Simulation summary

Task: estimate the DFT-HSE06 result for the (110) surface of MnAgAl2 (P4/mmm) (5.9 Å film).
Answer: electron work function 4.52 eV

Q: What does rev-vdW-DF2 give for a two-dimensional structure of PtS2 (#61) (3 layers)?
A: The calculated band-gap energy is 1.28 eV.
Measurements on PtS2 (1T layered, P-3m1) find a band gap of 1.03 eV (few layers, film, 3.8 nm, 77 K, STS).

Task: estimate the MACE-MPA-0 (machine-learned potential) result for a (11-20) slab of WRuNiSi3 (#160) (7.8 Å film).
Answer: specific surface energy 1.59 J/m²

Q: What does DFT-HSE06 give for Nb substituting for Hf in La3HfBi5 (P63/mcm) (1 in 4) (remark: doubtful)?
A: The D(E) averaged from about 0.4 eV below to about 0.4 eV above EF is 0.240 states/eV per atom.

Q: What does DFT-HSE06 give for Sc substituting for Hf in HfAg3S4 (P-43m) (1 in 4)?
A: The D(E) averaged from about 0.4 eV below to about 0.4 eV above EF is 0.643 states/eV per atom.

Task: estimate the HISS result for the (11-20) surface of LiBeAs (P63mc) (9.6 Å film).
Answer: calculated lowest direct band-gap energy E_dir 1.720 eV

Q: What does PBEsol+D3 give for chalcopyrite AgAlS2 (#122)?
A: The enthalpy of formation is -0.86 eV per atom.

Q: What does DFT-HSE06 give for an antimony-on-cadmium substitution (SbCd) in rock-salt CdS (#225) (25% Sb)?
A: The calculated occupied-unoccupied gap is 0.000 eV.

Q: What does DFT-PBEsol give for CdHg3S2Se2 (Amm2)?
A: The Hill shear modulus is 14.64 GPa, the Hill-averaged Young's modulus is 40.39 GPa, the highest zone-center phonon frequency of the computed cell is 267.0 cm^-1, the polycrystalline Poisson's ratio ν (Hill average) is 0.380, the isotropic aggregate VP is 3.239 km s⁻¹ and the transverse sound velocity vt of the polycrystalline aggregate is 1.427 km s⁻¹.

Q: What does MACE-MPA-0+D3(BJ) (machine-learned potential) give for MgZn3O4 (P21/m)?
A: The enthalpy of formation is -1.86 eV per atom.

Task: estimate the DFT-PBEsol result for Sc4ZrCu5 (#123).
Answer: D(E) averaged from about 0.2 eV below to about 0.2 eV above EF 0.836 states/eV per atom, Hill shear modulus 39.65 GPa, Hill-averaged Young's modulus 105.4 GPa, elastic constant C11 135.3 GPa, elastic constant C12 90.00 GPa and elastic constant C13 81.98 GPa

Task: estimate the DFT-PBEsol result for Fe3Co2Ni3 (#99).
Answer: elastic constant C13 159.4 GPa, elastic constant C33 281.9 GPa, elastic constant C44 107.9 GPa, maximum local spin moment 2.537 Bohr magnetons, polycrystalline Poisson's ratio ν (Hill average) 0.350 and isotropic aggregate VP 5.770 km s⁻¹

Task: estimate the r²SCAN+SOC result for a (100) slab of ZrAu2 (#139) (3.5 Å film).
Answer: electron work function 4.77 eV

Q: What does SevenNet-0+D3(BJ) (machine-learned potential) give for a neutral sulfur vacancy defect (Va_S) (next to 1 Hf and 2 V) in Hf2VSnS8 (#10) (36-atom cell, from the pure elements)?
A: The formation energy E_f is 1.65 eV.

Q: What does HISS give for Bi4Se3O4 (#38)?
A: The calculated width of the largest electronic gap close to EF is 1.573 eV and the calculated occupied-unoccupied gap is 1.573 eV.

Task: estimate the DD-r²SCANH result for a neutral palladium vacancy defect (VPd) in Cs2PdHgBr6 (#139) (40-atom cell) (remark: doubtful: a hybrid seldom loses a moment, so this one has probably kept a false state from its start).
Answer: calculated width of the largest electronic gap close to EF 0.909 eV, total spin magnetic moment of the cell 0.000 Bohr magnetons and maximum local spin moment 0.000 Bohr magnetons

Task: estimate the DFT-PBEsol result for Nb4Co3RuAl2 (#5) (remark: doubtful: the cell and its end members may not have kept one structure).
Answer: energy relative to the composition-weighted average of Nb2Co2Al and Nb2Ru2Al in their Immm forms 0.771 meV/atom

Task: estimate the DFT-r2SCAN result for AlIn2N2Sb (#8).
Answer: average volume per atom 18.7 Å³ per atom

Q: What does MACE-MPA-0 (machine-learned potential) give for the (11-20) surface of TiTaAlN (P-6m2) (6.0 Å film)?
A: The specific surface energy is 2.05 J/m².

Q: What does DFT-PBEsol give for LaPtPdGa2 (#129)?
A: The D(E) averaged from about 0.2 eV below to about 0.2 eV above EF is 0.762 states/eV per atom, the elastic constant C11 is 148.9 GPa, the elastic constant C12 is 94.51 GPa, the elastic constant C13 is 119.6 GPa, the elastic constant C33 is 134.8 GPa and the elastic constant C44 is 36.14 GPa.

Task: estimate the r²SCAN+rVV10 result for a two-dimensional structure of Bi2Se2Te (remark: doubtful).
Answer: ionisation energy 5.69 eV

Task: estimate the DFT (LDA) result for Ba2Pt2Al (#166) (remark: doubtful: it includes the strain energy of another functional's geometry).
Answer: enthalpy of formation -0.73 eV per atom

Task: estimate the DFT-HSE06 result for the (010) surface of HfH2Se2 (C2/m) (11.4 Å film).
Answer: electron affinity χ 4.50 eV

Task: estimate the DFT-PBEsol result for PbS2 (Pa-3).
Answer: enthalpy of formation -0.31 eV per atom